When Bi5O12Y3 [No. 217] is calculated with r²SCAN, the formation enthalpy is -2.28 eV atom⁻¹.
We ran r²SCAN on Na2Cu2Si4O11·2H2O [No. 2] and found that its formation enthalpy is -2.07 eV atom⁻¹.
We ran r2SCAN+U on Ca2MnO6Rh [No. 11] and found that its formation enthalpy is -2.25 eV atom⁻¹.
We ran r²SCAN on Ba2Mg2CuP3 [P63/mmc] and found that its formation enthalpy is -1.03 eV atom⁻¹.
When orthorhombic MnP [Pnma] is calculated with r²SCAN, the formation enthalpy is -0.56 eV atom⁻¹. As measured, it has a formation enthalpy of -23 kcal/mol, or -0.499 eV/atom (298 K).
We ran r2SCAN+rVV10 on GeHgSe [No. 156] and found that its formation enthalpy is -0.07 eV atom⁻¹.
When LiNiO2 [No. 12] is calculated with r2SCAN+U, the formation enthalpy is -1.50 eV atom⁻¹. In the lab, LiNiO2 (R-3m) shows a formation enthalpy of -593.2 kJ/mol (powder, 298 K, high-temperature oxide melt drop solution calorimetry).
We ran r²SCAN on BaC2N2S2 [No. 15] and found that its formation enthalpy is -0.59 eV atom⁻¹.
When Hf2Se [No. 194] is calculated with r²SCAN, the formation enthalpy is -0.93 eV atom⁻¹.
We ran r2SCAN+U+rVV10 on CsMnI3 [P63/mmc] and found that its formation enthalpy is -1.26 eV atom⁻¹.
When Ba2O6SeSr [No. 225] is calculated with r²SCAN, the formation enthalpy is -2.32 eV atom⁻¹.
We ran r²SCAN on Ruddlesden-Popper O4Sr2Zr and found that its formation enthalpy is -3.38 eV atom⁻¹.
When CrN [No. 187] is calculated with r²SCAN, the formation enthalpy is -0.53 eV atom⁻¹. When CrN (Fm-3m) is measured, the formation enthalpy is -117.15 kJ/mol (single crystal, 298.15 K, equilibrium nitrogen pressures).
We ran r²SCAN on La2Ni5C3 [P4/mbm] and found that its formation enthalpy is -0.32 eV atom⁻¹.
We ran r²SCAN on PSeTh [No. 129] and found that its formation enthalpy is -1.64 eV atom⁻¹.
When Li2TiGeO5 [P4/nmm] is calculated with r²SCAN, the formation enthalpy is -2.53 eV atom⁻¹.